Y3Si2I (space group P-3m1), neutral H interstitial, 24-atom cell / PBEsol / largest shift of a host atom 0.167 Å
V-Al compound V2Al5 (space group P4/mbm), (100) facet, 13.4 Å film / WC / density of states within about 0.2 eV of the Fermi level 0.868 states/eV per atom
titanium tantalum silicide (TiTaSi2) (space group Immm), neutral Ta on the Ti site, under +1% of biaxial strain in the (010) plane (on the ordered crystal's own axes), 32-atom cell / PBE / density of states within about 0.4 eV of the Fermi level 0.514 states/eV per atom
In2Ga3AlAs5P (space group Cm) / MACE-MPA-0 (machine-learned potential) / volume 25.1 Å³/atom
YInAl2O6 (space group R3) / PBE / mean electronic relative permittivity 4.026 / long-wavelength refractive index (mean over directions) 2.006 / birefringence (extraordinary less ordinary index) -0.085
TiMoSi2 (space group Pmn21), (100) surface, 3.9 Å film / r2SCAN / work function 4.41 eV
selenium (space group P3_121), neutral vacancy, 27-atom cell / r2SCAN+D3(BJ) (remark: doubtful: it relaxed to a cell whose proportions differ from the given one's by over 8%) / net spin moment of the cell 0.000 μB / largest spin moment on one atom 0.000 μB
cobalt nickel silicide (CoNi3Si8) (space group Pm-3m), neutral interstitial Co, 24-atom cell / LDA / density of states within about 0.4 eV of the Fermi level 0.227 states/eV per atom
bulk Janus 2H-MoSSe, Sb-for-S substitution, 1 in 8 / r2SCAN+D3(BJ) / lattice constant a 3.260 Å / lattice constant c 12.65 Å / mean distance from the doped site to its 3 nearest neighbours 2.714 Å / change in volume per atom 1.640 %
antimony selenide (space group Pnma), two-dimensional crystal, 2 layers / PBE+D3(BJ) / ionization energy 4.97 eV; vs expt.: Sb2Se3 (orthorhombic, Pbnm setting, Pnma): ionisation energy = 5.13 eV ((100) face, XPS valence band edge and secondary electron cut-off)
Zn4SO3 (space group P-43m) / SevenNet-0 (machine-learned potential) / bulk modulus 104 GPa
Au-Ag compound Au2Ag (space group Immm), (010) facet, 10.2 Å film / PBEsol / surface energy 1.15 J/m2
sodium carbide (space group I4_1/acd) / HSE06@PBE / theoretical smallest direct gap 4.731 eV
magnesium zinc oxide (MgZnO2), (110) thin film, about 8 Å thick ({100} on the underlying cubic axes) / HSE06@PBE / ionization energy 5.90 eV
NbAs (space group I41md), (100) surface, 6.9 Å film / PBE (remark: doubtful: it includes the strain energy of another functional's geometry) / surface energy 2.14 J/m2
Sb2SeTe2, two-dimensional crystal / PBE / theoretical band gap 0.84 eV
ZrTiGeSi3 (space group C2), (100) facet, 4.3 Å film / PBE (remark: doubtful: it includes the strain energy of another functional's geometry) / surface energy 1.40 J/m2
antifluorite diiridium phosphide, Se-for-P substitution, 1 in 8 / MS2 (remark: doubtful: it includes the strain energy of another functional's geometry) / substitution energy 2.64 eV
Si3As4 (space group P-43m), neutral As on the Si site, 28-atom cell, Si-rich / PET-OMAD-S (machine-learned potential) / defect formation energy 0.72 eV
In3AlGa2N6 (space group P31m) / r2SCAN / volume 13.3 Å³/atom
Mg6SeS5 (space group P31m) / PBEsol / static permittivity 6.9
LiSbSe2 (space group P2_1/m), (010) facet, 14.4 Å film / PBE / electron affinity 4.55 eV
CSi7 (space group Pmm2), Al-for-C substitution, 1 in 4 / r2SCAN / theoretical widest gap near the Fermi level 0.214 eV / theoretical gap between filled and empty levels 0.000 eV
Ba-Sr-Al compound BaSrAl8 (space group C2/m) / PBE / mean distance from Al to its 4 nearest neighbours 2.702 Å